Calculated properties

Crystal; Space group; Case; Theory; Remark; Result; observed
ordered Ge0.5Si0.5O2 (100) surface; #31; thickness t = 5.6 Å; PBEsol; -; "mean distance to the closest neighbouring atom 1.725 Å; vertical distance between the film's topmost and bottommost nuclei 5.944 Å; min. internuclear distance 1.680 Å"; -
Ti8C5; R-3m; neutral C vacancy (site 3 of 3), 26-atom cell; PBEsol; -; density of states within about 0.4 eV of the Fermi energy 0.584 states/eV per atom; -
AsBrCd2; #156; neutral Br vacancy, 36-atom supercell, referenced to the pure elements; PBE; doubtful: it includes the strain energy of another functional's geometry; defect formation energy 2.71 eV; -
Ta3WN4; P-6m2; V substituting for Ta (site 2 of 2), 1 in 12; AM05; -; density of states within about 0.4 eV of the Fermi energy 0.273 states/eV per atom; -
NbP; I41md; (110) surface, 8.3 Å film; rev-vdW-DF2; -; electron work function 4.17 eV; -
ordered Zr0.25Hf0.75O2 (010) surface; #65; thickness t = 10.4 Å; LDA; -; theoretical bandgap energy 2.61 eV; -
ordered In0.5Al0.5As0.5Sb0.5 (11-20) surface; #160; thickness t = 4.3 Å; PBEsol; -; theoretical minimum direct band gap 1.505 eV; -
ordered Sn0.5Ge0.5S0.5Se0.5; #11; 2D sheet, 2L; rev-vdW-DF2; doubtful; cleavage energy 0.41 J m⁻²; -
ordered Sc0.5In0.25Al0.125Ga0.125N; #42; -; PBEsol; doubtful; harmonic average of the effective mass of holes over crystal directions 0.588 m₀; -
rock-salt HfN; #225; -; SevenNet-0 (machine-learned potential); -; cell volume per atom 11.7 Å³ per atom; volume 11.53 Å³/atom (diffraction)
beta-GaS; #194; neutral S vacancy, +0.8% biaxial (0001) strain, 32-atom supercell, Ga-rich conditions; PBE+D3(BJ); doubtful; defect formation energy 1.66 eV; -
SrIr2; Fd-3m; -; PBEsol; -; a 7.647 Å; a = 7.7 Å (C15)
Ti2Zr; #191; -; PBEsol; -; "a 4.653 Å; lattice parameter c 2.975 Å; crystallographic density Dx 5.567 g/cc; mean distance to the closest neighbouring atom 2.782 Å; min. internuclear distance 2.686 Å"; -
As2CoNi (11-20) surface; #164; thickness t = 9.0 Å; PBEsol; -; density of states within about 0.2 eV of the Fermi energy 0.616 states/eV per atom; -
Nowotny–Juza LiPZn (110) surface; -; thickness t = 14.2 Å; PBE0@PBE; -; theoretical minimum direct band gap 2.813 eV; -
ordered Sc0.75In0.25N; #215; -; SCAN; -; theoretical bandgap energy 2.65 eV; -